First-principles data

When Sb6S3Se2Te4 (space group Cm) (at 3 GPa) is calculated with rVV10, the volume per atom is 28 Å³/atom.

When Li2SrI4 (space group C2/m) is calculated with PBEsol, the volume per atom is 38 Å³/atom.

We ran PBEsol on Ga5N4Sb (space group R3m) and found that its volume per atom is 14 Å³/atom.

We ran MACE-MPA-0+D3(BJ) (machine-learned potential) on nitrogen (N) (space group C2221) (at 2 GPa) and found that its volume per atom is 19 Å³/atom.

We ran HSE06 on AuInSb (space group R-3m) and found that its volume per atom is 25 Å³/atom.

We ran PBEsol+D3 on AgCu2PS4 (space group Pmn21) (-0.8% biaxial strain in the (001) plane) and found that its volume per atom is 17 Å³/atom.

We ran PBEsol on InAlB2N4 (space group Pm) (-2.25% uniaxial strain along [001]) and found that its volume per atom is 9 Å³/atom.

When Li2ClI (space group I-42d) is calculated with PET-OMat-S+D3(BJ) (machine-learned potential), the volume per atom is 25 Å³/atom.

We ran HSE06 on Na3AgBr3I (space group Pm-3m) and found that its volume per atom is 28 Å³/atom.

We ran LDA on zinc-blende SiGe and found that its volume per atom is 21 Å³/atom.

We ran PBEsol on La2BiO2 (space group I4/mmm) and found that its volume per atom is 23 Å³/atom.

We ran r2SCAN on calcium telluride (CaTe) (space group P63/mmc) and found that its volume per atom is 33 Å³/atom. Experiment gives CaTe (Fm-3m) a volume of 31.93 Å³/atom (diffraction).

We ran r2SCAN on SnGe12Si3 (space group P3m1) (+3% biaxial strain in the (0001) plane) and found that its volume per atom is 24 Å³/atom.

When CuSn2 (space group Fm-3m) is calculated with HSE06, the volume per atom is 22 Å³/atom.

We ran PET-OMat-S (machine-learned potential) on Ti3MoAl2C2 (space group P3m1) and found that its volume per atom is 14 Å³/atom.

We ran PET-MAD-S 1.6 (machine-learned potential) on MgZnO2 (space group P4/mmm) and found that its volume per atom is 10 Å³/atom.

We ran MACE-MPA-0 (machine-learned potential) on HfSi2GeS8 (space group Cmm2) and found that its volume per atom is 20 Å³/atom.

We ran LDA on Mg3Si2 (space group P4/mbm) and found that its volume per atom is 18 Å³/atom.

When Cd5S2Se3 (space group Imm2) is calculated with r2SCAN, the volume per atom is 27 Å³/atom.

When ScAlSn (space group I4/mmm) is calculated with SG4, the volume per atom is 21 Å³/atom.

We ran PET-OMat-S (machine-learned potential) on YAgSn2S4 (space group P2/m) (-1% uniaxial strain along [001]) and found that its volume per atom is 23 Å³/atom.

We ran MACE-MPA-0 (machine-learned potential) on Rb2SCl4IBr (space group I4mm) and found that its volume per atom is 34 Å³/atom.

We ran AM05 on Ca3NSb (space group Pm-3m) (at 3 GPa) and found that its volume per atom is 21 Å³/atom. In experiments on Ca3NSb (Pm-3m) at ambient pressure, the volume is 22.87 Å³/atom (diffraction).

We ran r2SCAN on rock-salt TaC (space group Fm-3m) (+0.8% biaxial strain in the (110) plane) and found that its volume per atom is 11 Å³/atom. In experiments on unstrained TaC (Fm-3m), the volume is 11.04 Å³/atom (diffraction).

We ran PBEsol+D3(BJ) on Ga2AsP (space group P-4m2) (3 + 3 superlattice) and found that its volume per atom is 21 Å³/atom.

We ran mBEEF on TiAgAl5 (space group P4/mmm) and found that its volume per atom is 17 Å³/atom.

When sodium gallate (NaGaO2) (space group I-42d) (-1% biaxial strain in the (100) plane) is calculated with PBEsol, the volume per atom is 13 Å³/atom. Experimentally, unstrained NaGaO2 (Pna21) has a volume of 13.12 Å³/atom (diffraction).

When YScAlN3 (space group P3m1) is calculated with PET-OMAD-S (machine-learned potential), the volume per atom is 11 Å³/atom.

When Rh5Co (space group P4/mmm) is calculated with PET-OMat-S (machine-learned potential), the volume per atom is 14 Å³/atom.

When MgHg4Se2Te3 (space group I-4m2) is calculated with LDA, the volume per atom is 30 Å³/atom.

We ran rSCAN on NaAlAsH (space group P63mc) (at 9 GPa) and found that its volume per atom is 16 Å³/atom.

We ran LDA on MgCd3HgSe5 (space group R3m) and found that its volume per atom is 27 Å³/atom.